Compound; Space group; System; Theory; Remark; Result; experiment
MoNbSe2Te2; -; nanosheet; PBE; doubtful; work function Φ 5.10 eV; -
ordered ZnTe0.25Se0.75; #160; -; PBEsol; -; computed Eg 0.46 eV; -
Sn3Ti5; #193; (0001) biaxial strain, ε = +1.2%; PET-OMat-S (machine-learned potential); -; "strain energy 4.236 meV per atom; average in-plane normal stress (+ tensile, − compressive) 2.863 GPa"; -
Al2GaAs3; #156; (0001) biaxial strain, ε = +1%; r2SCAN; -; "a 4.054 Å; c-axis length 9.780 Å; density ρ 4.157 g/cm^3; mean nearest-neighbour distance 2.460 Å; distance from arsenic to the closest atom in its first coordination shell 2.458 Å; longest As–neighbour distance in the first coordination sphere 2.476 Å"; -
CdHg2Te3; C2; +3% uniaxial strain along [100]; HSE06@PBE; -; computed Eg 1.26 eV; -
Bi2O2Se (bismuth oxyselenide); #139; -; PBE; -; V/N 19.6 A^3/atom; volume 18.49 Å³/atom (diffraction)
W3NbC2N2; #25; -; LDA; -; electronic DOS in a window of about ±0.2 eV centered on the Fermi energy 0.209 states/eV per atom; -
MoP (molybdenum phosphide); #194; -; PBE; -; "electronic DOS in a window of about ±0.2 eV centered on the Fermi energy 0.428 states/eV per atom; ⟨vF⟩ 6.002 10⁵ m/s"; -
Zn4GeSiO8; I-4; +0.75% uniaxial strain along [001]; SevenNet-l3i5+D3(BJ) (machine-learned potential); -; V/N 12.0 A^3/atom; -
CuAu-ordered In0.5Ga0.5Sb; -; -; CHGNet 0.3.0 (machine-learned potential); -; lowest optical-branch frequency at the BZ center (negative for an imaginary mode) 38.26 cm⁻¹; -
SnMgO2; #74; -; PBE; -; V/N 18.1 A^3/atom; -
ordered Zr0.25Hf0.75Si; #6; (001) biaxial strain, ε = +1.2%; PBE; -; "a 5.333 Å; cell parameter along the b axis 3.844 Å; c-axis length 6.871 Å; density ρ 8.711 g/cm^3; mean nearest-neighbour distance 2.616 Å; distance from zirconium to the closest atom in its first coordination shell 2.734 Å"; -
HfZr2SiO8; P-4m2; -; PBE; without LO-TO splitting; highest phonon wavenumber at q = 0 (without LO–TO splitting) 711 cm⁻¹; -
Ga4O; #215; at the lattice parameters of Ga4N; r2SCAN+rVV10; -; electronic DOS in a window of about ±0.2 eV centered on the Fermi energy 0.516 states/eV per atom; -
ordered Ba0.5Sr0.5TiO3; #123; (110) biaxial strain, ε = -1%; r2SCAN; doubtful; hole eff. mass (directional harmonic avg.) 1.176 m₀; -
RuCo3Si8; C2/m; -; GFN1-xTB (tight binding); -; K0 162 GPa; -
GaAgSSe; #5; ordered C2 structure; AM05; -; CBM effective mass 0.08 m₀; -
Fe3C (iron carbide); #63; at 6 gigapascals; PBEsol; -; magnetic moment 1.25 Bohr magnetons per atom; Fe3C (cementite, Pnma) at ambient pressure: saturation moment per atom 1.2 μB (291 K, average per Fe atom at 18 C)
ordered Ga1.5Al0.5O3; #8; -; HSE06@PBE; -; computed Eg 4.49 eV; Ga1.5Al0.5O3 (alloy, monoclinic beta, C2/m): band gap 5.15 eV (film, XPS energy loss onset)
V2Zr4HfN7; #8; (001) biaxial strain, ε = -2%; PBEsol; -; "a 10.16 Å; cell parameter along the b axis 3.066 Å; c-axis length 9.530 Å; density ρ 8.348 g/cm^3; mean nearest-neighbour distance 2.129 Å; distance from hafnium to the closest atom in its first coordination shell 2.158 Å"; -
GaSe (gallium selenide); -; nanosheet, -2% equibiaxial in-plane strain; revPBE; -; valence band maximum below the vacuum level 5.81 eV; -
gamma'-MoC; P63/mmc; -; PBEsol; -; heat of formation -0.13 eV per atom; MoC (phase not stated): formation enthalpy -2 kcal/mol (298 K)
wurtzite ZnSe; P63mc; -; PBE; -; V/N 23.6 A^3/atom; volume 22.39 Å³/atom (diffraction)
MoVAs2; #187; -; MACE-MPA-0 (machine-learned potential); -; lowest optical-branch frequency at the BZ center (negative for an imaginary mode) 41.94 cm⁻¹; -
InLiCs2Cl6; #166; -; MACE-MPA-0 (machine-learned potential); -; heat of formation -1.78 eV per atom; -
AuKH2O2; #6; -; PBEsol; -; "density ρ 5.822 g/cm^3; mean nearest-neighbour distance 1.440 Å; cell parameter along the b axis 4.137 Å; c-axis length 6.243 Å; conventional unit-cell parameter β 102.3 degrees; mean K-site bond distance (CN = 8) 2.739 Å"; -
ordered W0.5Mo0.5O3; #123; at 12 gigapascals; PBEsol; -; V/N 13.1 A^3/atom; -
Mg2Cd2ZnHgTe6; P1; -; PBE+D3; -; hole eff. mass (directional harmonic avg.) 0.209 m₀; -
HgAg5SbO6; #163; (11-20) biaxial strain, ε = -3.6%; LDA; -; computed Eg 0.00 eV; -
ordered In0.4Ga0.6P0.4As0.6; #8; +1.5% biaxial strain in (010), no Poisson relaxation; PBEsol; -; "mean nearest-neighbour distance 2.460 Å; distance from indium to the closest atom in its first coordination shell 2.553 Å; longest In–neighbour distance in the first coordination sphere 2.655 Å"; -
ordered Sn0.5Ge0.25Si0.25O2; #47; uniaxial strain ε = +0.8% along [100]; rigid-ion Morse (force field); -; V/N 10.5 A^3/atom; -
AuCu3-type Sn3Y; #221; -; LDA; -; ⟨vF⟩ 7.050 10⁵ m/s; -